trigonal PbSi5C3Ge3 (P3m1)
functional: LDA
calculated VBM–CBM gap: 0.00 eV

RbPbI2Br (Pmmm), at 8 GPa
functional: LDA
volume: 32.0 Å³/atom

triclinic SiSSe (P1)
functional: PET-OMat-S (machine-learned potential)
volume: 25.6 Å³/atom

trigonal HfSi3C2Ge2 (P3m1)
functional: rVV10
average DOS within approximately ±0.2 eV of the Fermi level: 0.326 states/eV per atom

rhombohedral Cd5S2SeTe2 (R3m), uniaxially strained by -0.75% along [0001]
functional: PBEsol
volume: 28.9 Å³/atom

cubic LaH2 (Fm-3m), lattice fixed to that of LuH2
functional: r2SCAN
nearest-neighbor distance averaged over all atoms: 2.162 Å
average nearest-neighbor distance at the 8-coordinate La site: 2.162 Å

antifluorite Mg2Ge (Fm-3m), lattice fixed to that of Mg2Si
functional: PBEsol+SOC
calculated VBM–CBM gap: 0.00 eV
lab value: unstrained Mg2Ge (antifluorite, Fm-3m): band gap = 0.54 eV (298 K, indirect)

tetragonal CdHgSe2 (P-4m2), under biaxial strain of -1.5% in the (001) plane
functional: PBE
unit cell dimension a: 4.349 Å
c: 6.354 Å
density ρ: 6.507 g/cm3
nearest-neighbor distance averaged over all atoms: 2.687 Å
shortest center-to-vertex distance in the Se coordination polyhedron: 2.681 Å
longest Se–neighbour distance in the first coordination sphere: 2.705 Å

monoclinic AuGaPAs (Pm)
functional: PET-MAD-S 1.6 (machine-learned potential)
Hill shear modulus: 19.69 GPa
isotropic Young's modulus in the Voigt–Reuss–Hill (VRH) scheme: 54.23 GPa
polycrystalline Poisson's ratio ν (Hill average): 0.377
longitudinal sound velocity v_l (polycrystalline): 3.756 km s⁻¹
isotropic aggregate V_S: 1.668 km s⁻¹
Debye temperature from elastic wave velocities: 200.4 K

orthorhombic HfTi3Si4 (Pmm2)
functional: PBE
volume: 15.4 Å³/atom

1T'-TaTe2 (C2/m)
functional: r2SCAN+D3(BJ)
average DOS within approximately ±0.2 eV of the Fermi level: 0.363 states/eV per atom

tetragonal MgLa2GeO6 (P4/mmm)
functional: AM05
calculated direct band gap: 2.943 eV

tetragonal BaH2GeO4 (I-42d), lattice fixed to that of SrH2GeO4
functional: vdW-DF-cx
electron band mass: 0.43 m_e

SnSiGe2 (Pmm2)
functional: PBEsol
unit cell dimension a: 4.102 Å
lattice constant b: 4.132 Å
c: 5.851 Å
density ρ: 4.890 g/cm3
nearest-neighbor distance averaged over all atoms: 2.487 Å

rhombohedral SiGe (R-3m), under biaxial strain of +3% in the (10-10) plane
functional: PBE
remark: without LO-TO splitting
highest optical phonon frequency at Γ: 455 cm-1
lab value: Si0.5Ge0.5 (diamond-type random alloy, Fd-3m): highest zone-centre phonon = 490 cm⁻¹ (film, 300 K, Raman scattering)

monoclinic Ta2Mo2S5Se3 (Pm), under biaxial strain of +1% in the (001) plane
functional: rSCAN
remark: doubtful
average DOS within approximately ±0.4 eV of the Fermi level: 0.428 states/eV per atom

monoclinic SnGeSi2O8 (C2), uniaxially strained by -2% along [100]
functional: rigid-ion Morse (force field)
elastic strain energy: 0.549 meV/atom
uniaxial tensile stress (negative in compression): -0.411 GPa

tetragonal MnFe (P4/nmm), under biaxial strain of +1.5% in the (001) plane
functional: MEAM (force field)
elastic strain energy: 3.112 meV/atom
mean in-plane stress σ_∥ (positive = tensile): 2.745 GPa

trigonal Cd3MgS2Se2 (P3m1)
functional: HSE06
calculated direct band gap: 2.020 eV

orthorhombic Hf3SnO8 (Amm2)
functional: r2SCAN
density ρ: 9.753 g/cm3
nearest-neighbor distance averaged over all atoms: 2.034 Å
unit cell dimension a: 3.546 Å
lattice constant b: 7.162 Å
c: 10.49 Å
average nearest-neighbor distance at the 4-coordinate Sn site: 2.042 Å

Mn2FeCo3Ni6 (Pmm2)
functional: MEAM (force field)
remark: without LO-TO splitting
highest optical phonon frequency at Γ: 306 cm-1

Mg2Pb (Fm-3m), +1.5% biaxial strain in the (001) plane, other dimensions held
functional: PET-OMat-S (machine-learned potential)
lowest q = 0 optical phonon frequency ν_opt (minus sign if imaginary): 152.5 cm-1

orthorhombic GeSiO4 (Cmmm), under biaxial strain of +1.6% in the (001) plane
functional: HSE06@PBE
calculated direct band gap: 4.442 eV

tetragonal SnF2, under biaxial strain of +1% in the (001) plane
functional: PBE0@PBE
calculated VBM–CBM gap: 4.78 eV

orthorhombic CuFeSiO4 (Pnma)
functional: PBE+U
magnetic moment per atom: 0.43 μB/atom

Mo4FeSe8 (F-43m)
functional: PBE
volume: 20.6 Å³/atom

hexagonal ThNi2H2 (P6/mmm)
functional: SevenNet-0 (machine-learned potential)
lowest q = 0 optical phonon frequency ν_opt (minus sign if imaginary): -186.3 cm-1

trigonal SnC2Si9 (P3), under biaxial strain of +2% in the (0001) plane
functional: PBE
strain perpendicular to the (0001) plane: -0.651 %

tetragonal GeSi5 (I-4m2)
functional: PBEsol+SOC
calculated direct band gap: 0.458 eV

tetragonal ZnGeSi2N4 (I-4)
functional: vdW-DF
volume: 12.0 Å³/atom

monoclinic ScGaO3 (C2/m), shear strain of +3.38% between the [001] and [010] directions
functional: LDA
electron band mass: 0.44 m_e

Pd3Nb2S8 (Pbam)
functional: PET-OMat-S+D3(BJ) (machine-learned potential)
Hill shear modulus: 23.98 GPa
isotropic Young's modulus in the Voigt–Reuss–Hill (VRH) scheme: 59.31 GPa
polycrystalline Poisson's ratio ν (Hill average): 0.237
longitudinal sound velocity v_l (polycrystalline): 3.704 km s⁻¹
isotropic aggregate V_S: 2.175 km s⁻¹
Debye temperature from elastic wave velocities: 268.1 K